Calculated properties

In experiments on CrSi2 (P6422) at ambient pressure, the volume is 12.02 Å³/atom (diffraction). PBE predicts that C40 chromium disilicide (P = 1.5 GPa) has a volume of 11.8 Å³ per atom. Experiment gives MgF2 (P42/mnm) a volume of 10.73 Å³/atom (diffraction). PBEsol predicts that rutile magnesium fluoride (space group P4$_2$/mnm) has a volume of 10.9 Å³ per atom. PBE+D3(BJ) predicts that AsTaF8 (space group Cmmm) (at 1.5 GPa) has a volume of 14.0 Å³ per atom. In experiments on HfSi2 (Cmcm), the volume is 16.23 Å³/atom (diffraction). r2SCAN gives HfSi2 (space group Fddd) a volume of 16.0 Å³ per atom. PET-OMat-S (machine-learned potential) gives ordered Sc$_{0.8}$In$_{0.2}$N (space group R$\bar{3}$m) a volume of 11.8 Å³ per atom. PBEsol gives TaAsO (space group C2/m) a volume of 20.1 Å³ per atom. PBE gives Ga$_5$PbP$_4$ (space group R3m) a volume of 23.0 Å³ per atom. PET-OMat-S (machine-learned potential) predicts that Al$_2$Hf$_4$CN (space group P$\bar{3}$m1) ((0001) biaxial strain, ε = -1.6%) has a volume of 15.9 Å³ per atom. PET-MAD-S 1.6 (machine-learned potential) gives GaCuSSe (space group P3m1) a volume of 20.6 Å³ per atom. rev-vdW-DF2 gives SnReS2Te2 (space group Pmn21) a volume of 24.6 Å³ per atom. PBE predicts that Ni$_5$Pt$_6$Mn (space group P4/mmm) has a volume of 13.6 Å³ per atom. MACE-MPA-0 (machine-learned potential) predicts that GaCoCu$_2$ (space group Fm$\bar{3}$m) has a volume of 12.3 Å³ per atom. r2SCAN gives half-Heusler NiHfSi a volume of 15.8 Å³ per atom. PBE gives In$_4$Ta$_3$Zr$_3$ (space group Amm2) a volume of 21.2 Å³ per atom. LDA predicts that GeSi3 (space group R3m) has a volume of 20.3 Å³ per atom. When TiO2 (Pbca) is measured, the volume is 10.72 Å³/atom (diffraction). GFN1-xTB (tight binding) gives brookite TiO2 (space group Pbca) a volume of 9.6 Å³ per atom. PBE gives ordered Hg$_{0.25}$Mg$_{0.75}$S$_{0.75}$Se$_{0.25}$ (space group P3m1) a volume of 24.9 Å³ per atom. r2SCAN gives BaSrHfTiO6 (space group Cm) (+2% uniaxial strain along [001]) a volume of 13.4 Å³ per atom. Experiment gives SnO2 (P42/mnm) a volume of 11.92 Å³/atom (diffraction). rigid-ion Morse (force field) predicts that cassiterite (tin dioxide) has a volume of 12.0 Å³ per atom. PBE+D3(BJ) gives WRe2SnTe8 (space group #6) (under 8 GPa) a volume of 22.5 Å³ per atom. GFN1-xTB (tight binding) predicts that Ti$_8$LiO$_{13}$ (space group R$\bar{3}$) (P = 4 GPa) has a volume of 9.2 Å³ per atom. PET-OMAD-S (machine-learned potential) predicts that TaW$_2$Si$_3$ (space group Cm) has a volume of 14.7 Å³ per atom. Measurements on SrZrO3 (Pnma) at ambient pressure find a volume of 13.79 Å³/atom (diffraction). rigid-ion Morse (force field) gives cubic strontium zirconate (space group Pm$\bar{3}$m) (P = 5 GPa) a volume of 14.0 Å³ per atom. PBE predicts that GeSnO$_3$ (space group Amm2) has a volume of 13.9 Å³ per atom.